Crystal	Space group	System	Functional	Volume [Å³/atom]	experimental value
CrFeCo2	P4/mmm	-	DFT-r2SCAN	11.4	-
BaNi2Si2	Cmcm	-	DFT-PBE	20.0	volume 19.70 Å³/atom (diffraction)
ZrPbF8	#7	-	r2SCAN+rVV10	12.1	-
Be2Ta5TiB	#42	-	DFT-r2SCAN	14.2	-
AlB2-type Ga2Ba	-	-	DFT-r2SCAN	28.9	-
NiSc2Sb2	#122	-	DFT-PBE	22.0	-
ZnCo8Lu3	#166	-	DFT-r2SCAN	14.2	-
La2BrCl2	#164	-	HSEsol	33.2	-
NiNaK2F6	#139	-	DFT-r2SCAN	13.6	-
MnNi2Zn	Fm-3m	-	DFT-r2SCAN	11.9	-
Mo6Rb5As3S3	#187	non-spin-polarized	r2SCAN+rVV10	24.9	-
ScKSi2O6	#15	-	DFT-PBE	12.4	-
Li2NaAs	#194	-	DFT-r2SCAN	19.4	-
CdTl2GeTe4	#121	-	DFT-r2SCAN	32.9	volume 31.08 Å³/atom (175 K, diffraction)
TiPtS2	#166	-	DFT-r2SCAN	17.5	-
FeCsS2	#71	-	r2SCAN+rVV10	28.3	volume 28.79 Å³/atom (diffraction)
LiAlTiO4	Pmc21	-	r2SCAN+rVV10	9.4	-
K2As	#136	-	DFT-HSE06	37.9	-
Ta3MgH6	#164	-	DFT-r2SCAN	8.9	-
rubidium hexafluoroniobate (RbNbF6)	#80	-	DFT-PBE	35.7	-
NiCO3	R-3c	-	DFT-PBE	9.2	volume 9.05 Å³/atom (diffraction)
PdLaAs	#194	-	DFT-r2SCAN	22.4	-
sulvanite-type copper niobium sulfide	-	-	DFT-HSE06	21.5	volume 20.80 Å³/atom (294 K, diffraction)
Ag4SO4	#121	-	DFT-r2SCAN	15.4	-